{"compound": "wurtzite InP", "space_group": "P63mc", "method": "DFT-PBE", "electron effective mass m* [m0]": 0.06, "expt.": "InP (P63mc): electron mass 0.078 m_e (nanostructure, along c, magneto-photoluminescence up to 29 T)"}
{"compound": "HfAlCN", "space_group": "P3m1, no. 156", "method": "DFT (r2SCAN)", "electron effective mass m* [m0]": 0.35}
{"compound": "3C-silicon carbide", "space_group": "F-43m, no. 216", "method": "DFT-PBEsol", "electron effective mass m* [m0]": 0.29, "expt.": "electron mass 0.345 m_e (cubic, average mass at X valley)"}
{"compound": "GaAlP2", "space_group": "P-4m2", "system": "+3.6% biaxial strain in the (110) plane", "method": "optB88-vdW", "electron effective mass m* [m0]": 0.18}
{"compound": "Cu3InGa2O6", "space_group": "C2/m", "method": "DFT-PBEsol", "electron effective mass m* [m0]": 0.46}
{"compound": "cubic calcium fluoride", "system": "biaxial ε∥ = +1%, (111) plane", "method": "DFT-PBEsol", "electron effective mass m* [m0]": 0.55}
{"compound": "half-Heusler lithium zinc arsenide", "space_group": "F-43m, no. 216", "method": "PBEsol+D3", "electron effective mass m* [m0]": 0.06}
{"compound": "Al3PAs2", "space_group": "P3m1, no. 156", "system": "biaxial ε∥ = -2%, (10-10) plane", "method": "DFT (r2SCAN)", "electron effective mass m* [m0]": 0.32}
{"compound": "CdTe (cadmium telluride)", "system": "biaxial ε∥ = +2.4%, (001) plane", "method": "DFT-PBEsol", "electron effective mass m* [m0]": 0.05, "expt.": "unstrained CdTe (zincblende, F-43m): electron mass 0.1 m_e (300 K)"}
{"compound": "Mg4H5F3", "space_group": "Imm2, no. 44", "method": "DFT-PBEsol", "electron effective mass m* [m0]": 0.51}
{"compound": "K2NaRhF6", "space_group": "Fm-3m", "method": "SCAN", "electron effective mass m* [m0]": 1.95}
{"compound": "orthorhombic calcium chloride", "space_group": "Pnnm, no. 58", "method": "TPSS", "remark": "doubtful", "electron effective mass m* [m0]": 0.96}
{"compound": "perovskite cesium cadmium fluoride", "method": "rSCAN", "electron effective mass m* [m0]": 0.42}
{"compound": "MgO (magnesium oxide)", "method": "LAK", "electron effective mass m* [m0]": 0.37}
{"compound": "AlBAs2", "space_group": "R3m, no. 160", "method": "PBE+D3", "electron effective mass m* [m0]": 0.13}
{"compound": "B6P", "space_group": "R-3m", "system": "+1.2% biaxial strain in the (0001) plane", "method": "WC", "electron effective mass m* [m0]": 0.37}
{"compound": "antifluorite rubidium sulfide", "system": "biaxial ε∥ = -1.6%, (001) plane", "method": "DFT-PBEsol", "electron effective mass m* [m0]": 0.33}
{"compound": "yttrium scandium gallium nitride (YScGaN3)", "space_group": "P3m1, no. 156", "method": "DFT (LDA)", "electron effective mass m* [m0]": 0.35}
{"compound": "AlN (aluminum nitride)", "method": "PBE+D3(BJ)", "electron effective mass m* [m0]": 0.31}
{"compound": "MgLi2O2", "space_group": "P-3m1", "method": "PBE+D3(BJ)", "electron effective mass m* [m0]": 0.54}
{"compound": "ZnIn2Se4", "space_group": "I-4", "method": "mBJ", "electron effective mass m* [m0]": 0.20}
{"compound": "MgZnSSe", "space_group": "P3m1", "system": "at 6 GPa", "method": "revPBE", "electron effective mass m* [m0]": 0.20}
{"compound": "AlAs (aluminum arsenide)", "system": "at p = 0.5 GPa", "method": "rVV10", "electron effective mass m* [m0]": 0.32, "expt.": "AlAs (F-43m) at ambient pressure: electron mass 0.35 m_e (density-of-states, approximate)"}
{"compound": "ZrSiC2", "space_group": "R3m, no. 160", "method": "DFT (LDA)", "electron effective mass m* [m0]": 0.50}